Calculated properties

PET-OMat-S (machine-learned potential) gives WMo₅Al₂ (space group #115) an energy of formation of -0.18 eV per atom.
HSE06 gives Cu3Au-type PdCu₃ a volume of 12.8 Å³ per atom. Experimentally, it has a volume of 12.56 Å³/atom (diffraction).
PBEsol gives Pt5Ag (space group P4/mmm) (+1.6% biaxial strain in the (100) plane) a density of states within about 0.2 eV of the Fermi level of 1.430 states/eV per atom, an energy relative to the unstrained cell of 8.611 meV/atom and a mean in-plane stress, positive in tension of 5.633 GPa.
r²SCAN predicts that Ag2CdSiSe2Te2 (space group Cm) has a calculated band gap of 0.63 eV.
HSE06 predicts that KAgHgS₂ (space group #12) ((010) plane strained biaxially by +3%) has a calculated band gap of 1.18 eV.
BEEF-vdW predicts that Mn4AuC2As (space group P-6m2) has a calculated band gap of 0.00 eV.
rev-vdW-DF2 predicts that O (space group #136) (under an applied pressure of 4 GPa) has a largest spin moment on one atom of 0.811 μB.
r²SCAN gives Zn₂STe (space group #160) a volume of 23.9 Å³ per atom.
r²SCAN gives FeIn2S4 (space group I-4) a largest spin moment on one atom of 3.355 μB.
PET-MAD-S 1.6 (machine-learned potential) predicts that Zr7C3N4 (space group R-3m) (-0.5% uniaxial strain along [11-20]) has a volume of 12.6 Å³ per atom.
r²SCAN gives HfRhPb (space group Pnma) an elastic Debye temperature of 207.8 K.
HSE12s predicts that TiCo2Ga (space group Fm-3m) (remark: doubtful) has a density of states within about 0.2 eV of the Fermi level of 0.363 states/eV per atom, a spin polarisation near the Fermi level of -23.31 % and a largest spin moment on one atom of 1.800 μB.